Simulation summary

- Y2SiS (space group R-3m): r2SCAN lowest optical phonon frequency at Γ (imaginary shown as negative) 130.9 cm-1
- AsSeCl (space group C2/m): rVV10 formation energy per atom -0.5 eV/atom
- ScZrRuCu (space group F-43m): HSE06 (remark: doubtful) avg. Fermi velocity v_F 5.554 10⁵ m/s
- Sr2PtI (space group P21/m): PET-MAD-S 1.6 (machine-learned potential) volume 33 Å³/atom
- Hg3ZnSeTe3 (space group Pm): WC calculated E_gap 0.0 eV
- Sc5In3N8 (space group R-3m): PBEsol formation energy per atom -1.2 eV/atom
- HfTiMnRu (space group P4mm): r2SCAN density 10.45 g/cm^3, average distance from each atom to its closest neighbor 2.674 angstrom, cell parameter a 3.115 angstrom, cell length c 6.261 angstrom, mean bond length between the Ru site and its 14 nearest neighbours 2.889 angstrom
- AgCN (space group R3m): PET-MAD-S 1.6+D3(BJ) (machine-learned potential) (remark: doubtful: it relaxed to a cell whose proportions differ from the given one's by over 8%; without LO-TO splitting) maximum zone-center phonon frequency (no LO-TO splitting) 2197 cm-1; vs lab value: highest zone-centre phonon = 2164 cm⁻¹ (powder, infrared spectroscopy)
- Cs2Ag3H5 (space group C2/m): optB86b-vdW formation energy per atom 0.0 eV/atom
- CoNiPd (space group Imm2): r2SCAN D(E) averaged from about 0.2 eV below to about 0.2 eV above E_F 0.703 states/eV per atom, avg. Fermi velocity v_F 3.947 10⁵ m/s, spin polarisation near the Fermi level -64.05 %, maximum atom-resolved spin moment 2.143 μB
- SnSi3 (space group Pmmn), (010) in-plane biaxial strain of -0.75%: LDA lowest optical phonon frequency at Γ (imaginary shown as negative) 69.13 cm-1
- Ni2B (space group I4/mcm), uniaxially strained by +1.2% along [001]: HSE06 (remark: without LO-TO splitting) maximum zone-center phonon frequency (no LO-TO splitting) 456 cm-1
- KPtO6I (space group P312): PBEsol volume 16 Å³/atom
- Y2SnGe (space group Pm): MACE-MPA-0 (machine-learned potential) volume 25 Å³/atom
- TiZn2Si (space group P4/mmm), -1% biaxial strain in the (001) plane: SOGGA volume 13 Å³/atom
- CsLiMnTe2 (space group I-4m2): PBEsol (remark: not the ground state) volume 31 Å³/atom
- Pt4AlGa3Ge4 (space group P-43m): PBEsol volume 18 Å³/atom
- SrGeBr6 (space group Fm-3m): PBEsol (remark: doubtful: the gap is so narrow that the bands may be inverted) electron band mass 0.29 m₀
- PdNiGe (space group P4/nmm), (110) in-plane biaxial strain of -1.5%: MGGAC calculated E_gap 0.0 eV
- TaNb2N5 (space group Cmc21): r2SCAN mean high-frequency relative permittivity 10.90, isotropically averaged refractive index n(λ → ∞) 3.301
- Ti3In2Al (space group P4/mmm), using the Sc3In2Al cell parameters: PBEsol basal-plane resistivity due to electron-phonon scattering at 300 K 36.93 micro-ohm cm, phonon contribution to the c-axis resistivity at 300 K 121.1 micro-ohm cm, e-ph coupling constant 0.441, electron mean free path λ (300 K) 3.030 nm
- Fe5Ni3 (space group R32): r2SCAN+rVV10 D(E) averaged from about 0.2 eV below to about 0.2 eV above E_F 0.694 states/eV per atom, spin polarisation near the Fermi level -61.46 %, maximum atom-resolved spin moment 2.979 μB
- SrCaPt2Ga4 (space group Amm2): WC calculated E_gap 0.0 eV
- HgI (space group Cmme): LDA D(E) averaged from about 0.2 eV below to about 0.2 eV above E_F 0.879 states/eV per atom, avg. Fermi velocity v_F 3.173 10⁵ m/s
- RuGa2 (space group Fddd): r2SCAN shear modulus (VRH average) 100.7 GPa, modulus of elasticity (Hill average) 254.7 GPa, polycrystalline Poisson's ratio ν (Hill average) 0.265, longitudinal acoustic velocity (polycrystalline average) 5.756 km s⁻¹, speed of sound (shear waves, polycrystal) 3.255 km s⁻¹
- SrHfP2O8 (space group P-3): r2SCAN volume 14 Å³/atom
- ZrGe2C3 (space group Imm2): PBEsol formation energy per atom 0.4 eV/atom
- WMo7 (space group Cmmm): r2SCAN density 11.33 g/cm^3, average distance from each atom to its closest neighbor 2.728 angstrom, cell parameter a 6.313 angstrom, b-axis lattice constant 8.908 angstrom, cell length c 4.458 angstrom, mean bond length between the W site and its 8 nearest neighbours 2.731 angstrom
- BaSr2Pb3Se4S2 (space group C2): PET-MAD-S 1.6 (machine-learned potential) shear modulus (VRH average) 27.69 GPa, modulus of elasticity (Hill average) 69.21 GPa, frequency of the highest optical mode at Γ in the computed cell 208.0 cm-1, energy relative to the composition-weighted average of BaSr2Pb3S6 and BaSr2Pb3Se6 in their C2/m forms 6.031 meV/atom, polycrystalline Poisson's ratio ν (Hill average) 0.250, longitudinal acoustic velocity (polycrystalline average) 3.712 km s⁻¹
- NbRuRhCu (space group Pmmm): r2SCAN D(E) averaged from about 0.2 eV below to about 0.2 eV above E_F 0.893 states/eV per atom, avg. Fermi velocity v_F 2.861 10⁵ m/s, direction-averaged Drude plasma frequency 4.486 eV, orientation-averaged ρλ product 9.417 10⁻¹⁶ Ω m²
- NiGaO3 (space group P63/mmc), (11-20) in-plane biaxial strain of +1%: HSEsol volume 10 Å³/atom
- Hf2AlC (space group R-3m): r2SCAN+rVV10 D(E) averaged from about 0.2 eV below to about 0.2 eV above E_F 0.249 states/eV per atom, avg. Fermi velocity v_F 6.421 10⁵ m/s